Calculated properties

rutile MgF₂, under biaxial strain of +1% in the (110) plane; LDA; volume 11 Å³ per atom [expt.: unstrained MgF2 (P42/mnm): volume = 10.73 Å³/atom (diffraction)]
Ag₃In in I4/mmm, No. 139; mBEEF; volume 18 Å³ per atom [expt.: Ag3In (Pm-3m): volume = 17.79 Å³/atom (diffraction)]
B₅PAs₄ in R3m, No. 160; r²SCAN; volume 13 Å³ per atom
Ti3AuIn2 in P4/mmm; SOGGA; volume 18 Å³ per atom
Ba2YAgO4 in P4/mmm, at 20 GPa; r²SCAN; volume 17 Å³ per atom
MnFe₃Si₄ in R3, No. 146, under biaxial strain of +0.8% in the (0001) plane; GGA-PBEsol; volume 11 Å³ per atom
AsS in Cmc2₁, No. 36; LDA; volume 20 Å³ per atom [expt.: AsS (P21/c): volume = 24.90 Å³/atom (296 K, diffraction)]
Pd2AuTe6 in P-31m, -2.4% biaxial strain in the (0001) plane; r²SCAN; volume 25 Å³ per atom
Ti₇GaN₂ in Fm3̄m, No. 225; AM05; volume 14 Å³ per atom
CsNa₂Bi in Fm3̄m, No. 225; GGA-PBEsol; volume 34 Å³ per atom
In₃AlN₂As₂ in P3m1, No. 156; PBEsol+D3(BJ); volume 19 Å³ per atom
K4Co7O16 in P21; PET-OMat-S (machine-learned potential); volume 13 Å³ per atom
MnFeZn4 in Immm; HSE; volume 15 Å³ per atom
Cr₄Ru in I4/m, No. 87, under biaxial strain of -2% in the (100) plane; GGA-PBEsol; volume 11 Å³ per atom
RuAl5 in P-3m1; r²SCAN; volume 15 Å³ per atom
Nb6AlIn in Pm-3; HSE; volume 18 Å³ per atom